First-principles data

compound  symmetry  theory  mean atomic volume [Å³/atom]  lab value
Pa3Rh3Sb4  R3m  r2SCAN  26.8  -
Mg2Sc3N4  R-3m  r2SCAN  12.7  -
Li3Be3As2P  Cmcm  r2SCAN  15.1  -
BePt4S5  P42/m  r2SCAN  18.1  -
chalcopyrite CuBSe2  -  HSEsol  16.5  -
Ca2ZnSb2  Pm  r²SCAN+rVV10  27.3  -
InSi2P  Pmn21  r²SCANh  22.5  -
IrPd6Ge  Fm-3m  r2SCAN  14.7  -
MoO2  P31m  HSE06  13.8  MoO2 (P21/c): volume 10.83 Å³/atom (diffraction)
YZrONS  P3m1  r2SCAN  15.4  -
CsBiO3  P63/mmc  r²SCAN+rVV10  21.1  -
Mg2AlO2(BO3)  Pbam  r2SCAN  8.9  -